FeCoNi(100) surface (space group C2/m, monoclinic), 11.9-Å-thick slab | LDA (remark: doubtful) | near-Fermi-level density of states (DOS, window half-width ≈ 0.2 eV): 1.507 states/eV per atom | spin polarization P close to the Fermi level: 3.84 %
B1 niobium(IV) carbide(001) surface, 13.4-Å-thick slab | GGA-PBEsol | near-Fermi-level density of states (DOS, window half-width ≈ 0.2 eV): 0.343 states/eV per atom
Al<sub>2</sub>CTe (space group R3m, rhombohedral) | HSE06 (remark: doubtful: the step to a band edge, which was taken from another method's bands, may not hold here) | computed widest gap in the density of states around E<sub>F</sub>: 0.377 eV | computed HOMO-LUMO gap: 0.377 eV
InAlPAs (space group R3m), (11-20) surface, 8.1 Å film | PBE+D3(BJ) | CBM depth below vacuum: 4.05 eV
HfTiZr<sub>2</sub>O<sub>8</sub> (space group I-42m, tetragonal), neutral Ti on the Zr site (TiZr), 48-atom cell, μ<sub>i</sub> = μ<sub>i</sub>(pure element) | GGA-PBEsol | formation energy: 1.42 eV
Fe2CoPd (space group P4/mmm) | GGA-PBEsol | magnetic moment: 1.89 Bohr magnetons per atom
3C-gallium monophosphide(110) surface, 3.9-Å-thick slab | GGA-PBE | surface energy per unit area: 0.57 J/m² [experiment: surface energy 1.5 J/m² (single crystal, (110) face, indentation bend fracture)]
CdZn<sub>5</sub>S<sub>3</sub>Se<sub>3</sub> (space group P3m1, trigonal) | GGA-PBEsol | computed widest gap in the density of states around E<sub>F</sub>: 0.770 eV | computed HOMO-LUMO gap: 0.770 eV
WSi<sub>2</sub> (tungsten silicide), (001) slab, approximately 12 Å thick, with As on the outermost Si sites | GGA-PBEsol | near-Fermi-level density of states (DOS, window half-width ≈ 0.2 eV): 0.694 states/eV per atom
CoNiSi<sub>4</sub> (space group P4/mmm, tetragonal) | PBE+rVV10L | near-Fermi-level density of states (DOS, window half-width ≈ 0.2 eV): 0.185 states/eV per atom
NaFeAs (sodium iron arsenide) (space group P4/nmm, tetragonal), (100) facet, 9.7-Å-thick slab | GGA-PBEsol (remark: doubtful) | surface energy per unit area: 1.16 J/m²
CuTaS<sub>3</sub>(001) surface (space group Pnma, orthorhombic), 5.8-Å-thick slab | HSE06 | computed bandgap: 1.29 eV [experiment: bulk CuTaS3 (Pnma): band gap 1.24 eV (photoluminescence)]